Computed values

Formula & Space group & Theory & Result & observed \\
\hline
Hf$_2$O$_6$SrZn & R3 & HSEsol & calculated band gap 5.26 eV & - \\
AtHg & I4/mmm & r2SCAN+rVV10 & formation energy -0.18 eV per atom & - \\
AsF$_6$NaRb$_2$ & Fm$\bar{3}$m & r²SCAN & density 3.96 g/cm³; cohesive energy 3.76 eV/atom & - \\
Ba$_2$O$_6$PbTe & C2/m & HSE06 & calculated least direct gap 4.09 eV; density 7.23 g/cm³; energy above competing phases -13 meV/atom & - \\
vanadium triiodide & Cmcm & r2SCAN+rVV10 & density 5.00 g/cm³; energy above competing phases 129 meV/atom; cohesive energy 2.89 eV/atom & VI3 (phase not stated): density = 5.2 g/cm³ \\
Si4P3H7 & R3 & HSE06 & calculated least direct gap 3.98 eV & - \\
Li2MgSi & F-43m & r²SCAN & net magnetic moment 0.00 μB per atom & - \\
perovskite scandium chromite & - & r²SCAN & largest atomic moment 2.32 μB; magnetisation 0.00 T; lead of parallel spins over the best other order -21.5 meV per magnetic atom & ordered moment = 2.7 μB (for Cr, at 1.5 K, by neutron diffraction, on a powder) \\